DFT results

## c-boron arsenide, (111)-plane biaxial strain: -1.6%
PBE0 results
computed smallest direct gap: 4.582 eV
experiment: unstrained BAs (zinc blende, F-43m): smallest direct gap 4.12 eV (300 K, spectroscopic ellipsometry)

## ZrScN2 (zirconium scandium nitride) (P4/mmm, No. 123)
DFT-PBEsol results
speed of sound (shear waves, polycrystal): 5.486 km s⁻¹
Debye temperature ΘD from the average sound velocity: 800.0 K